Calculated properties

PET-OMAD-S (machine-learned potential) gives ordered Rb0.5K1.5Se (#191) (remark: without LO-TO splitting) a highest-frequency Γ mode without LO–TO splitting of 171 cm-1. DFT (LDA) gives CdCl2 (#72) a calculated minimum direct band gap of 2.787 eV. Experimentally, CdCl2 (R-3m) has a band gap of 6.4 eV (single crystal, near-normal-incidence reflectance). GW (G₀W₀@PBE) gives wurtzite LiF (#186) (ε_biax = -1% in the (0001) plane) a calculated minimum direct band gap of 12.12 eV. When unstrained LiF (NaCl structure, Fm-3m) is measured, the band gap is 13.6 eV. DFT-r2SCAN gives AlRhRuTa (#99) an E_f of -0.73 eV atom⁻¹. DFT-PBE predicts that SnZnCu2O4 (#164) has a cell volume per atom of 13.7 Å³/atom. Stillinger-Weber (force field) gives CdTe (#181) (-2% axial strain in the [0001] direction) a cell volume per atom of 32.3 Å³/atom. As measured, unstrained CdTe (F-43m) has a volume of 34.01 Å³/atom (diffraction). SCAN predicts that InGa3Sb4 (P3m1) (remark: doubtful: it includes the strain energy of another functional's geometry) has an E_f of -0.14 eV atom⁻¹. DFT-PBE predicts that an atomically thin sheet of CuBr has an average nearest-neighbor distance of 2.529 angstrom, a thickness between the outermost atoms of 3.236 angstrom and an average nearest-neighbor distance at the 4-coordinate Br site of 2.529 angstrom. DFT-PBE gives FeNaO2 (#12) a shortest Na–neighbor distance in the first coordination shell of 2.386 angstrom and a first-shell Na bond distance (max.) of 2.401 angstrom. PBEsol+U predicts that Ti2SnBa3O9 (#123) has an electron effective mass m* of 0.68 m₀. GFN1-xTB (tight binding) predicts that ordered In0.5Ga0.5P (#156) (remark: without LO-TO splitting) has a highest-frequency Γ mode without LO–TO splitting of 341 cm-1. Experiment gives In0.5Ga0.5P (alloy, F-43m) a highest zone-centre phonon of 372 cm⁻¹ (infrared transmission). DFT (LDA) predicts that SbVBi2I2 (#187) (with the lattice vectors of SbTaBi2I2) has a total magnetic moment per atom of 0.30 μB per atom. DFT-PBE gives La2FeAlO6 (P4/mmm) (at 4.5 GPa) a volume change of -2.220 %. PET-OMat-S (machine-learned potential) predicts that Ga2AlAs3 (Imm2) (+3% biaxial strain in the (001) plane) has an E_strain of 13.10 meV atom⁻¹ and a mean in-plane stress (negative in compression) of 2.850 GPa. DFT-HSE06 gives TaBiSr2O6 (#25) (8 GPa) a calculated minimum direct band gap of 3.063 eV. TPSS predicts that PdAuBi8 (C222) has an electronic density of states near the Fermi level (within about 0.2 eV) of 0.584 states/eV per atom.